A (110)-oriented surface of ordered PbS0.5Se0.5 (P4mm, No. 99) (15.3 Å thick layer) was studied in PBEsol, where its electron affinity (EA) equals 3.82 eV.

A (010)-oriented surface of AlGaIn2N4 (Cm, No. 8) (6.7 Å thick layer) was studied in BLYP, where its electron affinity (EA) equals 4.10 eV.

A (0001)-oriented surface of corundum-type indium sesquioxide (R-3c, No. 167) (4.9 Å thick layer) was studied in r2SCAN, where its electron affinity (EA) equals 4.05 eV. Measurements on In2O3 (Ia-3) find an electron affinity of 4.5 eV.

A (110)-oriented surface of Pb4TeSSe2 (P4mm, No. 99) (9.2 Å thick layer) was studied in PBEsol, where its electron affinity (EA) equals 3.92 eV.

A (110)-oriented surface of ordered Mg0.5Zn0.5O (P4/mmm, No. 123) (10.6 Å thick layer) was studied in r2SCAN, where its electron affinity (EA) equals 2.76 eV.

Within LDA, a (11-20)-oriented surface of Y2MgC2 (P-6m2, No. 187) (7.5 Å thick layer) is found to have an electron affinity (EA) of 3.01 eV.

Within HSE06@PBE, the (11-20) surface of AlBN2 (R3m) (4.3 Å film) is found to have an electron affinity (EA) of 3.27 eV.

A (110)-oriented surface of hawleyite (cadmium(II) sulfide) (6.3 Å thick layer) was studied in HSE06@PBE, where its electron affinity (EA) equals 3.98 eV. In the lab, CdS (P63mc) shows an electron affinity of 4.5 eV (approximate value).

A (001) slab of lead sulphide (approx. thickness 12 Å, Cd instead of the outermost Pb) was studied in r²SCAN+rVV10, where its electron affinity (EA) equals 4.56 eV.

Within HSE06@PBE, a (110)-oriented surface of Ca2SrF6 (Immm, No. 71) (13.0 Å thick layer) is found to have an electron affinity (EA) of 1.15 eV.

A (11-20)-oriented surface of rhombohedral germanium monoselenide (15.7 Å thick layer) was studied in HSE06@PBE, where its electron affinity (EA) equals 4.02 eV. Experiment gives GeSe (Pnma) an electron affinity of 4.27 eV (ionisation energy less the band gap).

A nanosheet of ordered GeSe0.75S0.25 was studied in HSEsol, where its electron affinity (EA) equals 3.14 eV.

Within HSE06, a (100)-oriented surface of AlIn2Sb2As (Imm2, No. 44) (6.6 Å thick layer) is found to have an electron affinity (EA) of 4.41 eV.

A (001)-oriented surface of NaO3Cl (P2_1/m, No. 11) (18.7 Å thick layer) was studied in vdW-DF-C09, where its electron affinity (EA) equals 2.03 eV.

A (11-20)-oriented surface of SnGe2SeTe2 (P3m1, No. 156) (6.3 Å thick layer) was studied in HSE06@PBE, where its electron affinity (EA) equals 4.09 eV.

Within r2SCAN, a (11-20) slab of YScN2 (approx. thickness 8 Å, Bi instead of the outermost Sc) is found to have an electron affinity (EA) of 1.54 eV.